With RPBE, we obtain for 1T-titanium(IV) selenide (remark: it relaxed far from the starting structure; from a calculation that gave no moduli) a C11 of 70.5 GPa, a C12 of 14.7 GPa, a C13 of 0.4 GPa, a C33 of 1.4 GPa, a C44 of 0.0 GPa and a C66 of 27.9 GPa. In the lab, TiSe2 (P-3m1) shows a C11 of 120 GPa (trigonal, single crystal, inelastic neutron scattering), a C12 of 42 GPa (trigonal, single crystal, inelastic neutron scattering), a C33 of 39 GPa, a C44 of 14.3 GPa (trigonal, single crystal, inelastic neutron scattering) and a C66 of 39 GPa (trigonal, single crystal, inelastic neutron scattering).
Calculations on Hf3Si2 (P4/mbm) with HSEsol yield a volume of 18 Å3/atom.
With GGA-PBEsol, we obtain for D024 ZrPd3 a volume of 16 Å3/atom. As measured, it has a volume of 15.74 Å³/atom (diffraction).
Calculations on cubic perovskite barium zirconium oxide with rVV10 yield a bulk modulus B of 152 GPa.
Calculations on Y3Al5O12 garnet with HSE06+D3 yield a theoretical minimum direct band gap of 6.31 eV. As measured, it has a band gap of 8.0 eV.
Calculations on cubic trisilver phosphate (using the r²SCAN-relaxed structure) with HISS yield a theoretical minimum direct band gap of 2.78 eV.
Calculations on FeB-type YNi with GGA-PBEsol yield a cell parameter a of 7.070 Å, a cell parameter along the b axis of 4.058 Å and a cell parameter along the c axis of 5.407 Å. As measured, it has a = 7.156, b = 4.124, c = 5.515 Å (diffraction, on the paper's own axes).
Calculations on hexagonal tantalum aluminum carbide Ta4AlC3 (P63/mmc) with RPBE (remark: the same as without the splitting, since it is a metal in RPBE) yield a maximum phonon frequency at Γ with the non-analytical term correction of 693 cm⁻¹.
With BLYP, we obtain for Cr (Im-3m) a C33 of 385 GPa, a C44 of 79.0 GPa and a C66 of 79.0 GPa. In experiments on Cr (Im-3m), the C44 is 100.8 GPa (bcc, single crystal, 298 K, adiabatic).
With r2SCAN+rVV10, we obtain for Y-124 (Y124) an enthalpy of formation of -2.0 eV/atom.
Calculations on β-dibarium titanate with HSEsol yield a theoretical minimum direct band gap of 5.88 eV.
Calculations on orthorhombic K2O2 (dipotassium peroxide) (Cmce) with GGA-PBE yield a volume of 20 Å3/atom. Experimentally, it has a volume of 19.10 Å³/atom (diffraction).
With r²SCAN, we obtain for Y3Sc2Al3O12 (Ia-3d) a cell parameter a of 12.333 Å. In the lab, it shows a = 12.271 Å (garnet).
Calculations on TlAsSe2 (P21/c) with r2SCAN+rVV10 yield a theoretical minimum direct band gap of 1.16 eV.
With MACE-MPA-0 (a learned potential that was trained on PBE), at its own relaxed structure and not DFT's, we obtain for hexagonal intermetallic GdRu2 (P63/mmc) a volume of 18 Å3/atom.
Calculations on corundum-type divanadium trioxide with GGA-PBEsol yield a cell parameter a of 4.775 Å and a cell parameter along the c axis of 14.233 Å. In experiments on it, a = 4.954, c = 14.008 Å (karelianite).